First-principles data

Q: What does DFT (PBEsol) give for hexagonal La3CuSnSe7 [#173] (under biaxial strain of -2.4% in the (0001) plane) (remark: without LO-TO splitting)?
A: The highest Γ-point phonon frequency is 249 cm^-1.

Q: What does DFT (r2SCAN) give for tetragonal Ti3Cu [#123] (remark: without LO-TO splitting)?
A: The highest Γ-point phonon frequency is 269 cm^-1.

Q: What does CHGNet 0.3.0 (machine-learned potential) give for ilmenite-type lithium niobate (under biaxial strain of -1% in the (11-20) plane) (remark: without LO-TO splitting)?
A: The highest Γ-point phonon frequency is 703 cm^-1.
When unstrained LiNbO3 (R-3) is measured, the highest zone-centre phonon is 738 cm⁻¹ (powder, Raman scattering).

Q: What does DFT (PBEsol) give for ferroelectric LiTaO3 [R3c] (+0.8% biaxial strain in the (10-10) plane) (remark: without LO-TO splitting)?
A: The highest Γ-point phonon frequency is 897 cm^-1.

Q: What does DFT (PBEsol) give for tetragonal Cs2HgSnSe4 [#82] (remark: without LO-TO splitting)?
A: The highest Γ-point phonon frequency is 225 cm^-1.

Task: estimate the DFT (r2SCAN) result for Cs2TlInBr4 [P2/m] (remark: without LO-TO splitting).
Answer: highest Γ-point phonon frequency 89 cm^-1

Q: What does DFT (r2SCAN) give for trigonal BaTiP2S8 [#147] (under biaxial strain of +1.5% in the (0001) plane) (remark: without LO-TO splitting)?
A: The highest Γ-point phonon frequency is 608 cm^-1.

Q: What does rev-vdW-DF2 give for tetragonal AsOBr [#129] (remark: without LO-TO splitting)?
A: The highest Γ-point phonon frequency is 484 cm^-1.

Task: estimate the PET-OMAD-S (machine-learned potential) result for TiFeTe [F-43m] (remark: without LO-TO splitting).
Answer: highest Γ-point phonon frequency 241 cm^-1

Q: What does PET-OMat-S+D3(BJ) (machine-learned potential) give for cubic CH4 (methane) [#217] (remark: without LO-TO splitting)?
A: The highest Γ-point phonon frequency is 3084 cm^-1.

Q: What does r2SCAN+D3(BJ) give for rhombohedral BaSrS2O8 [#148] (constrained to the BaSrSe2O8 lattice) (remark: without LO-TO splitting)?
A: The highest Γ-point phonon frequency is 1158 cm^-1.

Q: What does EAM (force field) give for cubic Fe2Co [#227] (constrained to the Fe2Pd lattice) (remark: without LO-TO splitting)?
A: The highest Γ-point phonon frequency is 457 cm^-1.

Q: What does SevenNet-0+D3(BJ) (machine-learned potential) give for rhombohedral BaCaSe2O6 [#148] (remark: without LO-TO splitting)?
A: The highest Γ-point phonon frequency is 781 cm^-1.

Task: estimate the DFT (PBEsol) result for tetragonal SrCo2GeP [#107] (remark: without LO-TO splitting).
Answer: highest Γ-point phonon frequency 398 cm^-1

Q: What does HISS give for Cu3N [Pm-3m] (remark: without LO-TO splitting)?
A: The highest Γ-point phonon frequency is 682 cm^-1.
Experimentally, Cu3N (cubic anti-ReO3, Pm-3m) has a highest zone-centre phonon of 629.1 cm⁻¹ (film, FTIR reflectivity and transmissivity).

Task: estimate the BEEF-vdW result for cubic Zr2MoAu [#225] (constrained to the Ti2MoAu lattice) (remark: without LO-TO splitting).
Answer: highest Γ-point phonon frequency 237 cm^-1

Task: estimate the DFT (r2SCAN) result for trigonal LaY2NC2 [#164] (ε_biax = +2% in the (0001) plane, all other strains zero) (remark: without LO-TO splitting).
Answer: highest Γ-point phonon frequency 451 cm^-1

Q: What does PET-OMAD-S (machine-learned potential) give for trigonal CaBeSbH [#156] (remark: without LO-TO splitting)?
A: The highest Γ-point phonon frequency is 1472 cm^-1.

Q: What does LC-ωPBE give for Sr4In6O12Te [I-43m] (remark: without LO-TO splitting)?
A: The highest Γ-point phonon frequency is 721 cm^-1.

Q: What does PET-OMat-S (machine-learned potential) give for NbCoGa2 [P4/mmm] (on the lattice of VCoGa2) (remark: without LO-TO splitting)?
A: The highest Γ-point phonon frequency is 285 cm^-1.

Task: estimate the DFT (PBEsol) result for tetragonal TaAg3Zn2 [#123] (remark: without LO-TO splitting).
Answer: highest Γ-point phonon frequency 184 cm^-1

Task: estimate the PET-OMAD-S (machine-learned potential) result for Zr2O [P-3m1] (remark: without LO-TO splitting).
Answer: highest Γ-point phonon frequency 439 cm^-1

Q: What does DFT (r2SCAN) give for SnMgSSe [P-4m2] (remark: without LO-TO splitting)?
A: The highest Γ-point phonon frequency is 319 cm^-1.

Q: What does PET-MAD-S 1.6 (machine-learned potential) give for LiGaS2 [I-42d] (remark: without LO-TO splitting)?
A: The highest Γ-point phonon frequency is 377 cm^-1.

Q: What does HISS give for trigonal GaSbNP [#156] (remark: without LO-TO splitting)?
A: The highest Γ-point phonon frequency is 631 cm^-1.

Task: estimate the DFT (r2SCAN) result for rhombohedral Hf3Ge3N8 [#166] (under biaxial strain of -1.5% in the (11-20) plane) (remark: without LO-TO splitting).
Answer: highest Γ-point phonon frequency 881 cm^-1

Q: What does PET-OMat-S (machine-learned potential) give for cubic Ca2CuGa [#225] (remark: without LO-TO splitting)?
A: The highest Γ-point phonon frequency is 188 cm^-1.

Q: What does hybrid DFT (HSE06) give for cubic MgNi3S4 [#215] (constrained to the MnNi3S4 lattice) (remark: without LO-TO splitting)?
A: The highest Γ-point phonon frequency is 461 cm^-1.

Q: What does DFT (PBEsol) give for monoclinic Ge2Si3C3 [#6] (remark: without LO-TO splitting)?
A: The highest Γ-point phonon frequency is 917 cm^-1.

Q: What does hybrid DFT (HSE06) give for CuHg2AlS4 [I-42m] (remark: without LO-TO splitting)?
A: The highest Γ-point phonon frequency is 418 cm^-1.

Task: estimate the DFT (r2SCAN) result for Hg7Se6Te [R3m] (at 0.5 GPa) (remark: without LO-TO splitting).
Answer: highest Γ-point phonon frequency 177 cm^-1

Q: What does DFT (PBEsol) give for monoclinic LuTaSe4 [#13] (-1% [010] uniaxial strain) (remark: without LO-TO splitting)?
A: The highest Γ-point phonon frequency is 267 cm^-1.